Simulation summary

LaY2Al9 in R-3m | linear response in r²SCAN | electron-phonon interaction constant λ: 0.36
K4Pd2PoSe2S in Cm, (100) surface | r²SCAN+rVV10 (remark: may be polar) | surface energy σ: 0.35 J m⁻²
trigonal Zr2O in P-31m, no. 162, (2-1-11) slab | DFT (r2SCAN) | surface energy σ: 1.84 J m⁻²
cubic TiVTc2 in Fm-3m, no. 225 | DFT (r2SCAN) | volume per atom: 14.1 Å3/atom
2H-tantalum diselenide in P6_3/mmc, no. 194 | DFT (r2SCAN) | volume per atom: 23.4 Å3/atom; vs measured: volume = 21.58 Å³/atom (diffraction)
orthorhombic Ta2MoO8 in Cmm2, no. 35 | r²SCAN+rVV10 | total magnetic moment per atom: 0.00 Bohr magnetons per atom
tetragonal Li4Cu2O in P4/nmm, no. 129 | DFT (r2SCAN) | ρ_calc: 3.78 g/cm³ | ΔE vs. competing phases: 118 meV/atom | cohesive energy: 3.17 eV per atom | total DOS at the Fermi energy: 0.22 per eV per atom
AgCd2AlTe4 in I-4 | DFT (r2SCAN) | ρ_calc: 5.49 g/cm³ | ΔE vs. competing phases: 5 meV/atom | cohesive energy: 2.71 eV per atom